Calculated properties

Crystal & Symmetry & System & Theory & Remark & Compression modulus [GPa] & lab value \\
\hline
Ti$_2$ZrHfSe$_8$ & Pm & - & MACE-MPA-0+D3(BJ) (machine-learned potential) & - & 71 & - \\
BAlP$_2$ & P$\bar{4}$m2 & - & DFT (PBEsol) & - & 116 & - \\
HfTa$_6$SiC$_4$ & P$\bar{6}$m2 & - & MACE-MPA-0 (machine-learned potential) & - & 262 & - \\
hexagonal WC & P-6m2 & - & DFT (PBEsol) & - & 410 & bulk modulus = 411.8 GPa (powder, synchrotron XRD in a diamond anvil cell to 50 GPa) \\
Al$_2$Ga$_2$GeO$_8$ & C2/m & - & DFT (PBEsol) & - & 174 & - \\
Ag & Fm-3m & - & DFT (PBE) & - & 93 & bulk modulus = 100.7 GPa (298 K, isothermal) \\
AlCsF$_4$ & I$\bar{4}$m2 & - & DFT-LDA & - & 33 & - \\
AgSi$_4$ & Fmmm & - & PET-MAD-S 1.6 (machine-learned potential) & - & 92 & - \\
ScSb3Se3Te3 & R3m & - & PET-OMat-S+D3(BJ) (machine-learned potential) & - & 39 & - \\
Al$_2$Ga$_3$ScN$_6$ & Cm & - & PET-OMAD-S (machine-learned potential) & - & 176 & - \\
AgMo & Pmma & - & EAM (force field) & - & 137 & - \\
Ag$_4$Ni$_3$ & I4/mmm & - & EAM (force field) & - & 112 & - \\
ordered Sn$_{0.1}$Si$_{0.9}$ & I$\bar{4}$m2 & cell parameters taken from GeSi$_9$ & PET-OMAD-S (machine-learned potential) & - & 100 & - \\
Ir$_3$Mn$_3$La$_2$Ge$_4$ & P2/m & - & MACE-MPA-0 (machine-learned potential) & - & 112 & - \\
MnCd$_3$S$_4$ & Pmm2 & - & MACE-MPA-0 (machine-learned potential) & - & 52 & - \\
RuCrAs$_2$ & Pmc2$_1$ & - & MACE-MPA-0 (machine-learned potential) & - & 109 & - \\
InB$_4$P$_5$ & Cm & - & PET-OMat-S (machine-learned potential) & - & 123 & - \\
rock-salt InN & Fm$\bar{3}$m & - & DFT (PBEsol) & - & 182 & bulk modulus = 170 GPa (rocksalt) \\
MoSeTe & P6$_3$mc & - & PET-OMat-S+D3(BJ) (machine-learned potential) & - & 55 & - \\
ordered Hf$_{0.5}$Zr$_{0.5}$S$_2$ & P$\bar{3}$m1 & - & PBE+D3(BJ) & - & 40 & - \\
Ge2OF5 & C2/m & - & DFT (PBE) & - & 65 & - \\
wurtzite MgTe & - & - & DFT (PBE) & - & 34 & - \\
SiC$_7$ & P$\bar{4}$3m & - & DFT (PBEsol) & - & 349 & - \\
rock-salt NiO & - & - & DFT (PBEsol) & doubtful & 236 & bulk modulus = 205 GPa (bunsenite, single crystal, 298 K, adiabatic) \\
FeMnSr$_2$O$_6$ & P4/mmm & - & DFT (PBEsol) & - & 168 & - \\
SnPb$_3$O & Pm$\bar{3}$m & - & r2SCAN+rVV10 & - & 62 & - \\
Zn$_6$Hg$_2$S$_7$Se & P3m1 & - & Stillinger-Weber (force field) & - & 83 & - \\
SrAs$_2$O$_6$ & P$\bar{3}$1m & - & PET-OMat-S (machine-learned potential) & - & 110 & - \\
AlAgCu$_2$ & Fm$\bar{3}$m & - & MACE-MPA-0 (machine-learned potential) & - & 115 & - \\
ordered InAs$_{0.75}$Sb$_{0.25}$ & Amm2 & - & PET-MAD-S 1.6+D3(BJ) (machine-learned potential) & - & 53 & - \\
Al$_2$Zr$_4$CN & P$\bar{3}$m1 & - & PET-OMat-S (machine-learned potential) & - & 123 & - \\
HgMn$_5$Te$_6$ & P3m1 & - & MACE-MPA-0 (machine-learned potential) & - & 40 & - \\